With HSE06, we obtain for rhombohedral Na2Hf(OH)6 (space group R-3, rhombohedral) a computed min. direct gap of 6.56 eV.
Measurements on Cu3AsS4 (I-42m) find a band gap of 1.2 eV. With HSE06, we obtain for tetragonal Cu3AsS4 (space group I-42m, tetragonal) a computed min. direct gap of 0.88 eV and a computed E_gap with SO coupling of 0.71 eV.
Calculations on sinoite (Si2ON2) with HSE06 yield a computed min. direct gap of 6.62 eV.
With HSE06, we obtain for monoclinic Ca2LaTaO6 (space group Pc, monoclinic) a computed min. direct gap of 5.96 eV, a mass per unit volume of 6.04 g/cm³ and an E_hull (compound itself excluded from the hull) of -10 meV/atom.
Calculations on tetragonal Cd2SiS4 (space group I-42m, tetragonal) with HSE06 yield a computed min. direct gap of 3.63 eV, a computed E_gap with SO coupling of 3.17 eV, a mass per unit volume of 3.62 g/cm³ and an E_hull (compound itself excluded from the hull) of -2 meV/atom.
Calculations on rhombohedral Ba4PtO6 (space group R-3c, rhombohedral) with HSE06 yield a computed min. direct gap of 3.56 eV, a computed E_gap with SO coupling of 3.40 eV, a mass per unit volume of 7.29 g/cm³ and an E_hull (compound itself excluded from the hull) of -27 meV/atom.
Calculations on monoclinic Ag2HgGeTe2Se2 (space group C2, monoclinic) with HSE06 yield a computed min. direct gap of 0.56 eV and a computed E_gap with SO coupling of 0.41 eV.
With HSE06, we obtain for orthorhombic La2CoO4 a computed min. direct gap of 3.07 eV and a computed E_gap with SO coupling of 3.05 eV.
Calculations on hexagonal LuGaO3 (space group P6_3cm, hexagonal) with HSE06 yield a computed min. direct gap of 4.64 eV.
With HSE06, we obtain for monoclinic AgHg2F3 (space group C2/m, monoclinic) a computed min. direct gap of 2.99 eV.
With HSE06, we obtain for monoclinic ScSeS (space group C2/m, monoclinic) a computed min. direct gap of 1.86 eV and a computed E_gap with SO coupling of 1.77 eV.
With HSE06, we obtain for tetragonal CuGa3As2Te2 (space group P-4m2, tetragonal) a computed min. direct gap of 0.92 eV and a computed E_gap with SO coupling of 0.74 eV.
Calculations on Ba3Ho4O9 (space group R32) with HSE06 (remark: 4f levels left out) yield a computed min. direct gap of 4.74 eV.
With HSE06, we obtain for orthorhombic K3TaTe4 (space group Pnma, orthorhombic) a computed min. direct gap of 2.07 eV.
With HSE06, we obtain for La(CN2)F (space group Cmcm) a computed min. direct gap of 3.94 eV and a computed E_gap with SO coupling of 3.94 eV.
With HSE06, we obtain for alpha-ZnP2O6 a computed min. direct gap of 7.13 eV.